Formula & Symmetry & System & Method & Remark & Result & experiment \\
\hline
FrAgSnCl$_6$ & P312 & - & SOGGA & - & volume 33.9 Å^3/atom & - \\
BaPt$_2$Zn$_2$ & I4/mmm & substitutional Sr impurity at the Ba site (SrBa), substitution level 1/5 & DFT (PBEsol) & - & substitution energy -0.14 eV & - \\
SrPt$_2$GaAl & I$\bar{4}$m2 & (100)-oriented surface, 8.4 Å thick layer & TM & - & density of states N(E) averaged over approximately E$_F$ ± 0.2 eV 0.467 states/eV per atom & - \\
SrMg5P4 & P-3m1 & - & HLE16 & - & average electronic part of the relative permittivity 6.826; long-wavelength index of refraction (isotropic average) 2.613; Δn (n$_e$ − n$_o$) 0.062 & - \\
NaRuO$_3$ & C2/m & - & MACE-MPA-0 (machine-learned potential) & doubtful: it relaxed to a cell whose proportions differ from the given one's by over 8% & bulk elastic modulus 65 GPa & - \\
PtSe$_2$Br$_2$ & C2/m & - & HSE06+D3 & - & a 14.59 angstrom; cell parameter along the b axis 3.776 angstrom; lattice parameter c 4.626 angstrom; theoretical density 6.773 g/cm³; ⟨d$_{NN}$⟩ 2.428 angstrom; lattice angle β of the conventional cell 99.40 degrees & - \\
LaPdAgSn2 & P4/nmm & (100) surface, 4.6 Å film & HISS & doubtful: it includes the strain energy of another functional's geometry & surface energy per unit area 1.02 J/m^2 & - \\
LaY$_4$GaSe$_4$ & Cm & - & DFT (r2SCAN) & - & density of states N(E) averaged over approximately E$_F$ ± 0.4 eV 0.342 states/eV per atom & - \\
YCu3P2 & P-1 & neutral P vacancy (5-fold site), 24-atom cell, from the pure elements & DFT (r2SCAN) & doubtful: this method may have relaxed the cell to another structure than the given one & E$_f$ 2.15 eV & - \\
BaSr$_2$Pb$_2$Nb$_4$O$_{15}$ & P3m1 & - & DFT (PBEsol) & - & formation energy -2.67 eV atom⁻¹ & - \\
Mg$_3$Cd$_2$HgS$_6$ & Cm & - & hybrid DFT (HSE06) & - & theoretical largest energy gap near the Fermi level 2.531 eV; theoretical highest occupied to lowest unoccupied eigenvalue gap 2.531 eV & - \\
Ca2LaY & P4mm & - & PET-OMat-S (machine-learned potential) & - & bulk elastic modulus 22 GPa & - \\
Cu2ZnGeS2Te2 & P1 & - & HISS+SOC & - & theoretical band gap 1.41 eV & - \\
Ti$_2$NiAs & P2$_1$/m & (010)-oriented surface, 7.1 Å thick layer & DFT (r2SCAN) & - & ⟨d$_{NN}$⟩ 2.371 angstrom; film thickness (nucleus to nucleus) 5.781 angstrom; minimum distance between any two atoms 2.316 angstrom & - \\
SrCaNCl & R3m & (11-20) surface, 11.2 Å film & DFT (LDA) & doubtful: it includes the strain energy of another functional's geometry & surface energy per unit area 0.96 J/m^2 & - \\
Nb3Au2 & I4/mmm & - & DFT (PBEsol) & - & volume 17.3 Å^3/atom & volume = 17.34 Å³/atom (diffraction) \\
Mo$_4$Cr$_3$WMn$_4$Al$_4$ & P$\bar{4}$3m & - & DFT (LDA) & - & magnetization M 0.38 μB per atom & - \\
LaYInGa & F$\bar{4}$3m & - & rMS-RPBEl & doubtful: it includes the strain energy of another functional's geometry & formation energy -0.57 eV atom⁻¹ & - \\
Cd$_5$HgS$_6$ & P2 & substitutional Cl impurity at the S site (ClS) (next to 4 Cd), substitution level 1/12 & DFT (r2SCAN) & - & a 5.946 angstrom; cell parameter along the b axis 5.950 angstrom; lattice parameter c 9.395 angstrom; average distance from the impurity site to the 4 nearest atoms 2.782 angstrom; lattice volume change on a per-atom basis 2.544 % & - \\
MgY2Ni & P4/mmm & neutral Mg interstitial, 32-atom cell & r2SCAN+rVV10 & - & density of states N(E) averaged over approximately E$_F$ ± 0.4 eV 0.671 states/eV per atom & - \\
Y$_2$TeSe & P4mm & - & OFR2 & - & density of states N(E) averaged over approximately E$_F$ ± 0.2 eV 0.467 states/eV per atom; ⟨v$_F$⟩ 5.571 10⁵ m/s & - \\
Ba$_2$AgZn$_3$Sb$_4$ & C222 & substitutional Ge impurity at the Sb site (GeSb) (site 1 of 3), substitution level 1/12 & DFT (PBEsol) & - & substitution energy 0.09 eV & - \\
AgHgSI & P2$_1$2$_1$2$_1$ & - & HSEsol & - & theoretical band gap 2.46 eV & - \\
AuPS$_2$ & Pm & - & r2SCAN+D3(BJ) & - & formation energy -0.21 eV atom⁻¹ & - \\